Task: estimate the PBE+D3(BJ) result for WMoS2Te2 in P-6m2 (remark: doubtful: the gap is so narrow that the bands may be crossed or inverted).
Answer: computed smallest direct gap 0.347 eV

Q: What does optB86b-vdW give for Sn2AsBr in Amm2 (at 1.5 gigapascals) (remark: doubtful)?
A: The density of states within about 0.2 eV of the Fermi level is 0.138 states/eV per atom.

Task: estimate the GGA-PBE result for TiMoCN in Cm ((001) biaxial strain, ε = -3.6%).
Answer: density of states within about 0.4 eV of the Fermi level 0.348 states/eV per atom

Task: estimate the PBE+SOC result for MoSiC2 in R3m.
Answer: density of states within about 0.2 eV of the Fermi level 0.399 states/eV per atom and mean Fermi velocity 3.042 10⁵ m/s

Task: estimate the GGA-PBE result for InCu7O4 in C2/m.
Answer: computed band gap 0.5 eV

Task: estimate the GGA-PBE result for Ti2C in Fd-3m (-3% biaxial strain in the (001) plane, other dimensions held).
Answer: density of states within about 0.4 eV of the Fermi level 0.555 states/eV per atom, energy relative to the unstrained cell 25.60 meV/atom and mean in-plane stress, positive in tension -10.70 GPa

Task: estimate the r2SCAN+D3(BJ) result for GeSi4C5 in I-4m2 (-2.4% uniaxial deformation along [110]).
Answer: computed band gap 1.4 eV

Task: estimate the GGA-PBE result for GeSi2O6 in C222.
Answer: computed smallest direct gap 4.358 eV

Task: estimate the rVV10 result for GaAsP2S6 in R3.
Answer: computed smallest direct gap 1.258 eV

In the lab, SiC (P63mc) shows a band gap of 3.03 eV (6H, 0 K, indirect).
Q: What does GGA-PBE give for 6H-SiC in P63mc?
A: The computed band gap is 2.0 eV.

In the lab, CoF2 (P42/mnm) shows an ordered moment of 2.57 μB (for Co, at a low temperature).
Task: estimate the r2SCAN0 result for CoF2 in P42/mnm.
Answer: computed smallest direct gap 6.570 eV and largest spin moment on one atom 2.810 μB

Q: What does GGA-PBEsol give for Co2PdNi2 in R-3m (at 5 GPa)?
A: The net magnetic moment is 1.0 μB/atom.